Calculated properties

According to HSE06+D3, chalcopyrite AlCuTe₂ has a theoretical min. direct gap of 2.26 eV, a ρ_calc of 5.46 g/cc and a formation energy ΔE_cp relative to the most competing phases of -46 meV/atom. Experiment gives AlCuTe2 (I-42d) a band gap of 2.06 eV (chalcopyrite, 300 K) and a density of 5.5 g/cm³ (chalcopyrite).

At the r2SCAN+U level, VCa₅O₆ in #12 shows a magnetic moment of 0.00 μB/atom.

According to a hybrid's calculation of manganese's light (HSE06 ΔSCF on r2SCAN+U's structure, scaled to measurement), ZnPbSiO₄ in #33 has a Mn²⁺ emission energy of 1.651 eV.

According to r2SCAN, harmonic, TiCuNaS₃ in #62 has a lowest zone-centre optical mode frequency calculated with r2SCAN (negative if imaginary) of 24 1/cm, a r2SCAN maximum zone-center phonon frequency without the nonanalytic correction of 384 1/cm, a lowest r2SCAN vibrational frequency among modes that double the unit cell (negative for an imaginary mode) of 17 1/cm, a r2SCAN most negative phonon frequency (0 if no imaginary modes) of 0 1/cm, a highest phonon frequency calculated with r2SCAN of 384 1/cm and an average phonon frequency ⟨ω⟩ calculated with r2SCAN of 201 1/cm.

According to the study of a defect (r2SCAN, against HSE06's band edges), interstitial Al in CdBe2Se3 in Fdd2 has a mid-gap defect formation energy in the most favourable chemical-potential limit of 3.56 eV and a formation energy of the interstitial with the Fermi level at midgap, referenced to the pure element of 3.21 eV.

At the HSE06+D3 level, Cu2ZnSiSe4 in I-4 shows a magnetic moment of 0.00 μB/atom.

According to r2SCAN+rVV10, GaSc₃O in #221 has a magnetic moment of 0.00 μB/atom.

At the an estimate of Ce³⁺'s light (PBEsol ΔSCF and a learned potential's force constants) level, YSeF in #194 shows an estimated Stokes shift for trivalent cerium of 0.26 eV and an estimated PL linewidth of each Ce(III) doublet component at T = 300 K of 195 meV.

At the HSE06 level, chalcopyrite MgGeAs₂ shows a theoretical min. direct gap of 1.51 eV, a ρ_calc of 4.15 g/cc and a formation energy ΔE_cp relative to the most competing phases of 8 meV/atom.

At the HSE06 level, In₂Ag₂Te₃S in #5 shows a hole Fermi surface complexity factor (HSE06) of 1.0, a m_h* in the lightest direction (HSE06) of 0.25 mₑ, a largest principal hole effective mass (HSE06) of 0.97 mₑ, a HSE06 minimum direct VB1–VB2 splitting near the VBM of 0.04 eV, an assured N_v*K* for holes (HSE06) of 1.0 and an assured HSE06 hole DOS effective mass of 0.45 mₑ.

According to r²SCAN, the (110) surface of GdMoB4 in Pbam has a work function φ of 3.54 eV.

At the r²SCAN level, a β-Al₃Dy(01-15) slab shows a work function φ of 4.20 eV.

According to r²SCAN, an In₂ZnAs₂Se(100) slab in #44 has an adsorption energy of intact NH₃ (r²SCAN) of -1.09 eV.

At the r2SCAN+rVV10 level, Sr₃Cs₂Cl₈ in #2 (no spin) shows a theoretical band-gap energy of 5.69 eV.

At the HSE06 level, Au₂SrO₄ in #88 shows a theoretical min. direct gap of 3.30 eV and a theoretical E_g^SOC of 3.17 eV.

At the r2SCAN+rVV10 level, ZnAg₂SiTe₂Se₂ in #5 shows a modulus of rigidity (G) of 16 GPa and a Young's modulus (Y) of 43 GPa.

At the r²SCAN level, the (201) surface of CoPd in P4/mmm shows a surface energy of 1.85 J m-2.

According to r²SCAN, a Nb₈Ti₈AlSb₇O₄₈(110) slab in #1 has a surface energy of 0.87 J m-2.

According to r2SCANh, spinel Rh₂CoS₄ has a V/N of 17.2 A^3/atom.

At the a hydrogen-like model (on r2SCAN's band mass) level, a Sn-for-Sb substitution (Sn(Sb)) in Ag₃SbS₄ in #31 (remark: a hydrogen-like estimate) shows a trap depth of the deepest defect level, relative to the nearest band edge of 0.09 eV and a dopant acceptor level above the VBM of 0.09 eV.

According to r²SCAN, YZrMn4Ge4 in P4/mmm has a K_0 of 93 GPa.

At the r²SCAN level, Ti₃Mg in #221 shows a K_0 of 83 GPa.

At the r²SCAN level, Ru₃MnTi₄ in #123 (remark: the magnetic order is undecided) shows a highest magnetic moment on any atom of 2.64 μB, a magnetization of 0.11 T, a spin polarization ratio at the Fermi energy (absolute value) of 23 % and an energy by which FM order is favored over the best competing order of 0.0 meV per magnetic atom.

According to r²SCAN, a L12 Pd₃Ti(221) slab in #221 has a work function φ of 4.47 eV.